Formula; Space group; Case; Theory; Result; experimental value
Mn2Ga2S5; P-3m1, trigonal; -; HSE06; calculated band gap 1.53 eV; band gap 1.58 eV (powder, diffuse reflectance)
Na6Si2O7; P1, triclinic; -; r2SCAN; energy of formation -2.33 eV/atom; Na6Si2O7 (phase not stated): formation enthalpy -3583 kJ/mol (298 K)
Rb6K3Rh2O9; C2/m, monoclinic; -; r2SCAN; "density 4.05 g/cm³; energy above competing phases 40 meV/atom; cohesive energy 3.41 eV/atom"; -
KCoF3; Pm-3m, cubic; -; r²SCAN+U; "largest altermagnetic splitting 0.06 eV; mean altermagnetic splitting 0.010 eV; lead of the best altermagnetic order over the best other 13.4 meV per magnetic atom"; -
L12 Fe3Pt; Pm-3m, cubic; -; r2SCAN; energy of formation -0.15 eV/atom; -
211 MAX phase Cr2AlC; -; -; PBE; energy of formation -0.18 eV/atom; -
Cs2ZnSi2P4; C222, orthorhombic; -; r²SCAN+rVV10; net moment 0.00 μB/atom; -
B9O; C2/m, monoclinic; -; r2SCAN; energy above competing phases 15 meV/atom; -
Na2SiB3; R-3m, rhombohedral; -; r²SCAN+rVV10; energy of formation -0.08 eV/atom; -
ZrNi2Zn; Fm-3m, cubic; -; r2SCAN; "density 8.22 g/cm³; cohesive energy 4.51 eV/atom; states at Fermi level 0.65 per eV per atom"; -
LiGdF4; I41/a; -; r2SCAN; "density 5.37 g/cm³; energy above competing phases 3 meV/atom; cohesive energy 5.51 eV/atom"; -
La2ZnNiO5; Ima2, orthorhombic; transition: Néel; r²SCAN+U fit to orders; "Curie-Weiss temperature by the fit to orders -470 K; magnon bandwidth by the fit to orders 106 meV; magnon speed by the fit to orders 45.1 km/s"; -
HoLuS3; R3, rhombohedral; -; r2SCAN; "density 5.72 g/cm³; energy above competing phases 20 meV/atom"; -
CuBS2; Pna21, orthorhombic; -; r2SCAN; "density 4.07 g/cm³; cohesive energy 4.44 eV/atom"; -
Cs3NiCl5; I4/mcm, tetragonal; -; r²SCAN+U+rVV10; volume 33.3 Å³/atom; -
Zr3O4TeS; P4/nmm, tetragonal; -; r²SCAN+rVV10; "density 6.20 g/cm³; energy above competing phases 26 meV/atom; cohesive energy 6.88 eV/atom"; -